DFT results

According to HSEsol, Pd₃In in Pm3̄m (-1.6% uniaxial strain along [110]) has an atomic volume of 15.5 A^3/atom.
According to HSE06, delafossite PdCoO₂ in R3̄m (-1.2% biaxial strain in the (0001) plane) has a calculated bandgap energy of 0.00 eV. When unstrained PdCoO2 (delafossite, R-3m) is measured, the band gap is 0 eV (metallic, no gap).
At the SCAN+rVV10 level, Pb₄SnS₃Se₂ in Imm2 (-3% biaxial strain in the (100) plane) (remark: doubtful: so small a gap may close between the k-points) shows a calculated bandgap energy of 0.05 eV.
At the PBEsol level, ordered Cs₀.₅Rb₁.₅KAs in P3m1 (-2% uniaxial strain along [0001]) (remark: without LO-TO splitting) shows a highest-frequency Γ mode without LO–TO splitting of 124 cm⁻¹.
At the HSEsol level, ordered Mg₀.₇₅Cd₀.₂₅S₀.₂₅Se₀.₂₅Te₀.₅ in Cm (at 4 GPa) shows a calculated Eg^dir of 2.428 eV.
At the r2SCAN level, CdGeBi₂ in I4̄2d shows a minimum optical phonon frequency ω_min at the Γ point (imaginary modes negative) of 14.66 cm⁻¹.
At the PBEsol level, RbYS₂ in R3̄m (at 1 GPa) shows a lattice parameter along the a axis of 3.991 Å, a c lattice constant of 22.52 Å, a density of 3.824 g/cc, an average nearest-neighbor distance ⟨dNN⟩ of 2.860 Å, a minimum first-shell distance around S of 2.731 Å and a longest S bond length in the first coordination shell of 2.731 Å. Experiment gives RbYS2 (R-3m) at ambient pressure a = 4.044 Å (X-ray diffraction).
According to HSE06, CaLi₂SiSTe₃ in Cm has an atomic volume of 26.7 A^3/atom.
According to HSE06, RaMgAsH in P3m1 has a minimum optical phonon frequency ω_min at the Γ point (imaginary modes negative) of 86.64 cm⁻¹.
At the WC level, ordered Mg₀.₇₅Zn₀.₂₅Cl₂ in C2 (remark: doubtful: it includes the strain energy of another functional's geometry) shows a formation energy of -1.66 eV atom⁻¹.
According to PBEsol, InAlTe3 in R32 has an elastic constant C33 of 81.72 GPa, an elastic constant C44 of 11.59 GPa, a ν (Hill average) of 0.368, a longitudinal sound velocity vl (polycrystalline) of 3.504 km/s, a polycrystalline transverse sound velocity of 1.600 km/s and a θD from the mean sound velocity of 174.4 K.
According to GAM, In5AlP4Sb2 in P3m1 (+1.5% uniaxial strain along [1-100]) has an atomic volume of 29.1 A^3/atom.
At the r2SCAN+rVV10 level, Ge₂S₃ in C2/m shows a mean Ge-site bond distance (CN = 6) of 2.512 Å.
According to r2SCAN+rVV10, Ca₂Rh₃Pd in R3̄m has a density of states within about 0.2 eV of the Fermi energy of 0.803 states/eV per atom.
According to r2SCAN+D3(BJ), Lu2Ga2SiGe3O14 in C2/m has an effective mass of electrons of 0.33 m_e.
At the HSE06 level, ZnHfN₂ in R3̄m shows a calculated bandgap energy of 2.59 eV.
According to HSEsol, Sc₂AgZn in P4/mmm has a calculated bandgap energy of 0.00 eV.
According to vdW-DF-cx, BaVNiP₂ in I4̄m2 has a density of states within about 0.2 eV of the Fermi energy of 0.473 states/eV per atom, a spin polarisation near the Fermi level of 46.92 % and a largest on-site spin moment of 0.822 Bohr magnetons.
At the r2SCAN level, ordered GeS₀.₅Se₀.₂₅Te₀.₂₅ in P4mm shows an atomic volume of 23.0 A^3/atom.
At the HSE06 level, ordered Cs₁.₅Rb₁.₅Au₂I in C2/m shows a frequency of the highest optical mode at Γ in the computed cell of 83.19 cm⁻¹ and a mixing energy relative to Cs₃Au₂I and Rb₃Au₂I in the Immm structure of 2.742 meV per atom.
At the PET-OMat-S (machine-learned potential) level, CuAu2SbSe4 in I-4 shows a formation energy of -0.06 eV atom⁻¹.
At the PBEsol level, ordered In₀.₂₅Ga₀.₇₅P₀.₂₅Sb₀.₇₅ in P3m1 (-1% uniaxial strain along [0001]) shows a strain energy Es of 0.995 meV per atom and a σ (uniaxial, tension positive) of -1.083 GPa.
According to PET-OMAD-S (machine-learned potential), CuTi₂Sb₂P in Cm (remark: doubtful: it relaxed to a cell whose proportions differ from the given one's by over 8%) has a polycrystalline shear modulus in the Voigt-Reuss-Hill approximation of 41.57 GPa, a Young's modulus E in the Hill approximation of 109.6 GPa, a frequency of the highest optical mode at Γ in the computed cell of 351.8 cm⁻¹, a mixing energy relative to CuTi₂Sb₃ and CuTi₂P₃ in the P4̄m2 structure of 87.54 meV per atom, a ν (Hill average) of 0.318 and a longitudinal sound velocity vl (polycrystalline) of 4.810 km/s.
According to optB88-vdW, ordered Mg₃In₀.₅Al₀.₅ in P4/mmm has a formation energy of -0.05 eV atom⁻¹.
At the r2SCAN+D3(BJ) level, Al₂CO in P4̄m2 (+1.5% biaxial strain in the (001) plane) shows a calculated Eg^dir of 2.007 eV.
According to HSE06, SrCaPt₃Zn in R3m (at 15 GPa) has a minimum optical phonon frequency ω_min at the Γ point (imaginary modes negative) of 87.88 cm⁻¹.
According to MS-B86bl, WMoRu in P4/nmm has a density of states within about 0.2 eV of the Fermi energy of 0.698 states/eV per atom.
At the HSE06 level, M-YTaO₄ (+3% uniaxial strain along [100]) shows a calculated bandgap energy of 5.87 eV. Experiment gives unstrained YTaO4 (C2/c) a band gap of 5.0 eV (transmittance).
According to PBEsol+DMFT, TaNbGe in Fmmm has a maximum PM-phase persistent d-shell moment of 0.081 Bohr magnetons, a maximum equal-time d-shell moment of 1.731 Bohr magnetons and a quasiparticle mass renormalisation of 1.058.
At the PET-OMAD-S (machine-learned potential) level, ordered Hg₀.₂₅Zn₀.₇₅Te in P3m1 shows a formation energy of -0.32 eV atom⁻¹.
According to MACE-MPA-0+D3(BJ) (machine-learned potential), Cd3ZnS3Te in Pm (-0.5% biaxial strain in the (010) plane) (remark: without LO-TO splitting) has a highest-frequency Γ mode without LO–TO splitting of 286 cm⁻¹.
According to HSE06, Ca₂MgN₂ in C2/m (+1% biaxial strain in the (001) plane) has a lattice parameter along the a axis of 11.59 Å, a lattice parameter b of 4.863 Å, a c lattice constant of 7.377 Å, a density of 2.479 g/cc, an average nearest-neighbor distance ⟨dNN⟩ of 2.167 Å and a minimum first-shell distance around Ca of 2.337 Å.